First-principles data

formula	space group	case	lab value	functional	result
tetragonal PbO	-	-	smallest direct gap 2.84 eV (300 K, optical absorption)	LDA (VWN)	calculated lowest direct bandgap 2.203 eV
NiAs-type MnSe	P63/mmc	+1% biaxial strain in the (0001) plane	-	PBE	magnetic moment per atom 0.00 μ_B/atom